First-principles data

When Zn2SSe (P3m1) is calculated with PBE0, the calculated energy gap is 2.98 eV. We ran HSE06@PBE on Cl<sub>8</sub>Ge<sub>3</sub> (#14) and found that its calculated energy gap is 2.46 eV. When BaO<sub>3</sub>Sn (#221) (lattice fixed to that of BaFeO<sub>3</sub>) is calculated with DFT (PBEsol), the calculated energy gap is 3.30 eV. In the lab, unstrained BaO3Sn (cubic perovskite, Pm-3m) shows a band gap of 2.97 eV (single crystal, 300 K, STEM-EELS). When Al<sub>5</sub>InO<sub>12</sub>W (#1) (under biaxial strain of -0.5% in the (001) plane) is calculated with HSE06@PBE, the calculated energy gap is 4.72 eV. When Al<sub>4</sub>As<sub>3</sub>P (#215) (+2% [001] uniaxial strain, lateral dimensions fixed) is calculated with HSE06@PBE, the calculated energy gap is 1.97 eV. When NbRu<sub>6</sub>Ta (#123) is calculated with SCAN, the calculated energy gap is 0.00 eV. When CN<sub>3</sub>V<sub>4</sub> (#221) (at 7.5 GPa) is calculated with r2SCAN meta-GGA, the calculated energy gap is 0.00 eV. We ran DFT (PBE) on Al<sub>5</sub>As<sub>6</sub>Ga (#25) (+2% [010] uniaxial strain, lateral dimensions fixed) and found that its calculated energy gap is 1.36 eV. When GaInSeTe (#46) (under biaxial strain of -1.2% in the (001) plane) is calculated with DFT-LDA, the calculated energy gap is 0.39 eV. When InO<sub>3</sub>Sc (#161) is calculated with PBE0, the calculated energy gap is 4.89 eV. When SSe<sub>3</sub>Ti<sub>2</sub> (#164) (P-3m1-ordered, unlike-pair fraction 25%) is calculated with DFT-LDA, the calculated energy gap is 0.00 eV. When Ge<sub>4</sub>SSe<sub>3</sub> (#6) (+1% [001] uniaxial strain, lateral dimensions fixed) is calculated with rev-vdW-DF2, the calculated energy gap is 0.72 eV. As measured, GeS0.25Se0.75 (alloy, Pnma) has a band gap of 1.27 eV (nanostructure, diffuse reflectance). We ran r2SCAN meta-GGA on I<sub>3</sub>PbTl (#221) and found that its calculated energy gap is 1.58 eV. In experiments on I3PbTl (Cmcm), the band gap is 2.25 eV (single crystal). We ran HSE06 hybrid DFT on CoS<sub>3</sub>Sn (#161) (ferromagnetic) and found that its calculated energy gap is 0.00 eV. We ran GW (G0W0@PBEsol) on O<sub>4</sub>SiSn (#65) (lattice fixed to that of TiSiO<sub>4</sub>) and found that its calculated energy gap is 5.02 eV. We ran HSE06@PBE on Ge<sub>8</sub>SSe<sub>7</sub> (#8) and found that its calculated energy gap is 1.23 eV.